MACE-MPA-0 (machine-learned potential) run on MgZnSe2 (P3m1), Cd substituting for Zn, 1 in 9 finished: ΔE_sub = 0.12 eV
PBEsol run on InGa₄P₅ (R3m, #160) finished: C13 = 39.99 GPa, C33 = 165.8 GPa, C44 = 41.42 GPa, Poisson's ratio from the Hill-averaged bulk and shear moduli = 0.254, empirically predicted hardness HV = 7.124 GPa, aggregate compressional wave velocity VP = 5.757 km/s
PBEsol run on Ga4As3P (Cm) finished: calculated widest band gap in the vicinity of the Fermi level = 0.688 eV, calculated energy gap between occupied and unoccupied states = 0.688 eV [lab value: Ga4As3P (alloy, F-43m): band gap = 1.72 eV (film, photoluminescence)]
PBEsol run on B2PN, sheet finished: calculated bandgap = 1.61 eV
r²SCAN run on Li₂NbBiO₆ (R3, #146), neutral Biᵢ, relative to the pure elements, supercell of 40 atoms (remark: doubtful: it includes the strain energy of another functional's geometry) finished: energy of formation = -3.19 eV
PBEsol run on CoNiCuAl3 (C2), Fe substituting for Ni, 1 in 4 finished: unit-cell edge length a = 4.085 Å, lattice constant b = 12.30 Å, unit cell dimension c = 2.844 Å, average distance from the dopant site to its 8 nearest neighbors = 2.471 Å, volumetric strain based on volume per atom = -0.237 %
rev-vdW-DF2 run on HfSnS2Se2 (P2/m), sheet, 2 layers finished: E_vac − EF = 6.29 eV
vdW-DF-C09 run on Ca2TiSnO6 (P4/mmm) finished: volume per atom = 12.4 Å3/atom
BLYP+U run on CuO (1 0 1) surface (P4₂/mmc, #131), 10.1-Å-thick slab finished: D(E) averaged from about 0.2 eV below to about 0.2 eV above EF = 0.501 states/eV per atom
PBEsol run on zinc-blende BP (1 1 0) surface, 20.9-Å-thick slab finished: electron affinity = 5.21 eV
PW91 run on Co₂HfSi₂ (1 0 0) surface (I4/mmm, #139), 7.4-Å-thick slab (remark: doubtful: it includes the strain energy of another functional's geometry) finished: specific surface energy = 2.66 J/m^2
PBEsol run on Hf₃Zr₂N₅ (C2/m, #12), O_{N} (site 3 of 3), with 10% oxygen finished: D(E) averaged from about 0.4 eV below to about 0.4 eV above EF = 0.313 states/eV per atom